Simulation summary

evGW0@PBEsol gives Cs2Na2OIBr (I4mm) a calculated smallest direct gap of 3.204 eV.

evGW0@PBEsol gives Al2CO (R-3m) a calculated smallest direct gap of 2.023 eV.

HSE predicts that rhombohedral Cd3Zn4Te7 (R3m) has a calculated smallest direct gap of 1.659 eV and an orientationally averaged effective hole mass (harmonic average) of 0.289 mₑ.

HSE gives rhombohedral Ga3AlAs3Sb (R3m) (under +1.2% shear between [0001] and [1-100]) a calculated smallest direct gap of 0.674 eV, a strain energy E_s of 0.416 meV per atom and a τ_shear of 0.457 GPa.

r2SCAN+D3(BJ) predicts that trigonal Zn2Al2S2Se3 (P-3m1) has a calculated smallest direct gap of 1.238 eV.

DD-r2SCANH predicts that orthorhombic H5NBr2 (Imm2) (at 6 GPa) has a calculated smallest direct gap of 7.689 eV.

PBEsol0 predicts that tetragonal BaZrPb2O6 (P4mm) has a calculated smallest direct gap of 3.699 eV.

ωB97X predicts that tetragonal Ba2SeF2 (I4/mmm) has a calculated smallest direct gap of 8.333 eV.

r²SCAN predicts that monoclinic ZnCdSn2P2As2 (C2) has a calculated smallest direct gap of 0.506 eV.

r2SCANh predicts that monoclinic BaAgBiS3 (P21/m) has a calculated smallest direct gap of 1.977 eV.

r²SCAN predicts that B4PAsSb2 (Amm2) has a calculated smallest direct gap of 0.853 eV.

vdW-DF-C09 gives cubic CdO2 (Pa-3) (-3.6% biaxial strain in the (110) plane, other dimensions held) a calculated smallest direct gap of 1.516 eV.

Measurements on unstrained AgAlSe2 (chalcopyrite, I-42d) find a band gap of 2.55 eV. PBE0 gives AgAlSe2 (P3m1) (-0.75% uniaxial strain along [1-100]) a calculated smallest direct gap of 2.678 eV, a strain energy E_s of 0.320 meV per atom and a uniaxial stress (+ tensile, − compressive) of -0.643 GPa.

In experiments on unstrained LaScO3 (Pnma), the band gap is 6.0 eV (onset of optical conductivity). HSE predicts that orthorhombic lanthanum scandate ((001) biaxial strain, ε_∥ = +1.6%, ε_⊥ = 0) has a calculated smallest direct gap of 5.858 eV, a strain energy E_s of 7.535 meV per atom and an average in-plane stress (tensile positive) of 5.498 GPa.

vdW-DF2 gives cubic BeAlB (F-43m) a calculated smallest direct gap of 2.288 eV.

TPSSh predicts that monoclinic Rb2AcYS4 (P2/m) has a calculated smallest direct gap of 3.283 eV.

PBE0 predicts that monoclinic Sr4Zn2SbAsBi2 (Cm) has a calculated smallest direct gap of 1.335 eV.

When unstrained CrSi2 (P6222) is measured, the smallest direct gap is 0.67 eV (optical absorption). revM11 predicts that C40 CrSi2 (P6222) (-1% biaxial strain in the (0001) plane) has a calculated smallest direct gap of 6.315 eV.

HSE predicts that tetragonal SrLi2O2 (I41/amd) has a calculated smallest direct gap of 4.799 eV.

HSE predicts that orthorhombic Na2CuAs (Cmcm) (+2% uniaxial deformation along [001], cell otherwise fixed) has a calculated smallest direct gap of 1.333 eV, a strain energy E_s of 1.533 meV per atom and a uniaxial stress (+ tensile, − compressive) of 1.124 GPa.

DD-r2SCANH gives rhombohedral MgZnSe2 (R3m) (at 1.5 GPa) a calculated smallest direct gap of 3.372 eV.

Experimentally, K2PdCl4 (P4/mmm) has an optical gap of 1.83 eV (single crystal, 8 K, optical absorption). HSE gives tetragonal potassium palladium(II) chloride (K2PdCl4) (P4/mmm) a calculated smallest direct gap of 3.206 eV.

PBEsol+D3 gives monoclinic GaAl3As3Sb (Cm) ((100) biaxial strain, ε_∥ = -1.5%, ε_⊥ = 0) a calculated smallest direct gap of 0.914 eV.

Hartree-Fock predicts that tetragonal GaAl2P2As (I-4m2) (+3% equibiaxial strain in (001)) has a calculated smallest direct gap of 7.602 eV.

TM gives cubic CsK2As (Fm-3m) a calculated smallest direct gap of 1.225 eV.

GGA-PBEsol predicts that orthorhombic CsAuZnSe2 (Cmme) (under +1.12% shear between [001] and [100]) has a calculated smallest direct gap of 1.736 eV.

N12-SX gives Pb2AlNbO6 (Fm-3m) (on the lattice of Ba2AlNbO6) a calculated smallest direct gap of 3.969 eV.

DFT-LDA gives BaScSe2F (P4/mmm) (on the lattice of BaScS2F) a calculated smallest direct gap of 0.961 eV.

HSE predicts that rhombohedral AcGaF6 (R-3m) has a calculated smallest direct gap of 8.557 eV.

DD-r2SCANH predicts that trigonal CdZn3S3Te (P3m1) (-1.5% strain applied along the [1-100] axis) has a calculated smallest direct gap of 1.458 eV.

Experiment gives WS2 (P63/mmc) a smallest direct gap of 1.97 eV (roughly, as the A exciton's energy, at an unstated temperature, by spectroscopic ellipsometry, on exfoliated multilayer flakes). r2SCAN+D3(BJ) predicts that 2H-tungsten disulphide (at 3 GPa) has a calculated smallest direct gap of 1.953 eV.

DD-r2SCANH predicts that cubic NaLi3TiS4 (P-43m) has a calculated smallest direct gap of 5.131 eV.